formula	space group	case	method	remark	formation enthalpy [eV per atom]	lab value
In5Al3Sb8	Cm	-	DFT-LDA	doubtful: it includes the strain energy of another functional's geometry	-0.09	-
Ti2InGa	P4/mmm, No. 123	-	GGA-PBEsol	-	-0.38	-
PdRh3	P-6m2, No. 187	-	GGA-PBEsol	-	0.08	-
LaRuSn	P4/nmm, No. 129	-	r²SCAN	-	-0.60	-
NiIn2	I4/mcm, No. 140	-	HSE	-	-0.18	-
PbSbO2I	I4mm, No. 107	-	r²SCAN	-	-1.24	-
HfTi3Ga2N2	P3m1, No. 156	-	DFT-LDA	doubtful: it includes the strain energy of another functional's geometry	-1.42	-
Ag2Au2SnSb	P4mm, No. 99	-	HSE	-	-0.05	-
AlIn3Sb4	P-43m, No. 215	-	GGA-PBEsol	-	-0.08	-
Zr2SiGe	Pmn21, No. 31	-	r²SCAN	-	-0.92	-
RbLiS	P4/nmm, No. 129	-	SevenNet-0+D3(BJ) (machine-learned potential)	-	-1.33	-
YAgSeS	P3m1, No. 156	3 + 3 superlattice	PET-OMAD-S (machine-learned potential)	-	-1.28	-
Cs4Au4Se2TeS	Imm2	-	GGA-PBEsol	-	-0.70	-
ScZn2Sb	I4/mmm, No. 139	-	r²SCAN	-	-0.29	-
LaPdSi	P-6m2, No. 187	-	AM05	-	-0.92	-
Zr8CN	Fm-3m, No. 225	-	HSE	-	-0.53	-
Ba4Au2AsP	P2/m, No. 10	-	PET-MAD-S 1.6+D3(BJ) (machine-learned potential)	-	-1.08	-
Ti3Mo3Ge2Si	P-62m, No. 189	-	mBEEF	-	-0.53	-
TaVGa2	Amm2	-	rev-vdW-DF2	-	-0.11	-
silver indium ditelluride	R3m, No. 160	-	DFT-LDA	-	-0.16	AgInTe2 (I-42d): formation enthalpy = -123 kJ/mol
MgZn5Se6	P3m1, No. 156	-	r²SCAN	-	-0.94	-
Mg3Cu6AlGa2	C2/m	-	HSE	-	-0.14	-
In6P2As3Sb	Pmm2, No. 25	-	PBEsol+D3(BJ)	doubtful: it includes the strain energy of another functional's geometry	-0.10	-
HfTi2	P-62m, No. 189	-	r2SCAN+rVV10	doubtful: it includes the strain energy of another functional's geometry	0.03	-
Ca3Sc4O9	R-3, No. 148	-	MACE-MPA-0 (machine-learned potential)	-	-3.39	-
L12 ZrAl3	Pm-3m	-	GGA-PBEsol	-	-0.49	ZrAl3 (I4/mmm): formation enthalpy = -0.535 eV per atom (at 298 K, by solution calorimetry)
ZnCd5S4Te2	P1, No. 1	-	MACE-MPA-0 (machine-learned potential)	-	-0.58	-
La3FeNiAu2	Cm, No. 8	-	PET-OMat-S (machine-learned potential)	not the ground state	-0.50	-
Na2Li2BaP2	R-3m	-	r²SCAN	-	-0.82	-
AuGa	Pnma, No. 62	-	TPSS	doubtful: it includes the strain energy of another functional's geometry	-0.21	-
MgHgO2	C2/c, No. 15	-	HSE	doubtful: it includes the strain energy of another functional's geometry	-1.48	-
Mg2NF	R-3m	-	rev-vdW-DF2	doubtful: it includes the strain energy of another functional's geometry	-1.84	-